Simulation summary

With HSE, we obtain for KHgCl3 in #221 a cell volume per atom of 29.5 Å^3/atom.
Calculations on Sb2GaP2As in #44 with r²SCAN yield a DOS near E_F (about ±0.2 eV) of 0.262 states/eV per atom.
Calculations on Al2AgAuO4 in #187 with SevenNet-l3i5 (machine-learned potential) yield a cell volume per atom of 11.5 Å^3/atom.
Calculations on Mn5CuGe2 in #38 (-1% [010] uniaxial strain) with r²SCAN yield a total magnetic moment per atom of 2.23 μB per atom.
With r²SCAN, we obtain for Ru2NiSn3 in #65 (fixed Fe2NiSn3 cell) a S-wave velocity of the polycrystalline material of 2.811 km/s and a θ_D from elastic constants of 356.8 K.
With PET-OMat-S (machine-learned potential), we obtain for KIn2TiCl6 in #146 a cell volume per atom of 31.4 Å^3/atom.
With DD-RSH-CAM, we obtain for C5H5FIN in #11 (at 4.5 GPa) a theoretical band gap of 3.82 eV.
With PET-OMAD-S (machine-learned potential), we obtain for ordered In0.6Al0.2Ga0.2P0.4As0.6 in #6 (-0.8% [001] uniaxial strain) a cell volume per atom of 24.8 Å^3/atom.
With r²SCAN, we obtain for CdCr2Si2O8 in P-3c1 a maximum site-projected spin moment of 2.800 μ_B.
With r²SCAN, we obtain for Ga4SiC4 in #186 (+1.5% (0001) biaxial strain) (remark: doubtful: two programs disagree under PBEsol) a strain energy of 7.397 meV atom⁻¹.
Calculations on Ba2Ag3Se2Te2 in I4/mmm with HSE yield a theoretical band gap of 0.00 eV.
Calculations on LaFeO3 in #167 (FM configuration) with GGA-PBEsol yield a DOS near E_F (about ±0.4 eV) of 0.551 states/eV per atom, a spin polarization P close to the Fermi level of -63.32 % and a maximum site-projected spin moment of 2.359 μ_B. Experimentally, LaFeO3 (Pnma) has an ordered moment of 4.4 μB (for Fe, 110 K, neutron powder diffraction).
With GGA-PBEsol, we obtain for ordered In0.25Sc0.75N in #160 (+3.6% (0001) biaxial strain, out-of-plane dimension fixed) a conduction-band effective mass of 0.28 m0.
Calculations on ordered In0.75Ga0.25As0.5Sb0.5 in #42 with GGA-PBEsol yield a cell volume per atom of 29.7 Å^3/atom.
Calculations on IrPtNi3Al5 in #99 with rSCAN (remark: doubtful: it includes the strain energy of another functional's geometry) yield an E_form of -0.81 eV per atom.
Calculations on FeCo3Ge in #63 (at 4 GPa) with r²SCAN yield a cell volume per atom of 11.2 Å^3/atom.
With PET-OMat-S (machine-learned potential), we obtain for Hf7AlC2N2 in #25 (at 4 GPa) a cell volume per atom of 15.1 Å^3/atom.
Calculations on ordered Mg0.25Hg0.25Zn0.5Te in #39 with PET-OMAD-S+D3(BJ) (machine-learned potential) yield an E_form of -0.34 eV per atom.
Calculations on RhLiZnGa in Pm (+0.75% uniaxial strain along [001]) with GGA-PBEsol yield a theoretical band gap of 0.00 eV.
With HSE12s, we obtain for V2CrMn3 in #166 a DOS near E_F (about ±0.2 eV) of 0.484 states/eV per atom.
Calculations on COS in R3m (at 2 GPa) with HSE06+D3 yield a minimum optical phonon frequency ω_min at the Γ point (imaginary modes negative) of 127.6 cm⁻¹.
With SevenNet-0 (machine-learned potential), we obtain for Ga2AlNAs2 in #156 (remark: without LO-TO splitting) a highest-frequency Γ mode without LO–TO splitting of 632 cm⁻¹.
Calculations on LiSmPd2P2 in P-3m1 (+2.4% uniaxial strain along [1-100]) with GGA-PBEsol yield a cell volume per atom of 16.1 Å^3/atom.
Calculations on Pb2SnZnTe4 in P4/mmm (at 8 GPa) with r²SCAN yield a DOS near E_F (about ±0.2 eV) of 0.179 states/eV per atom.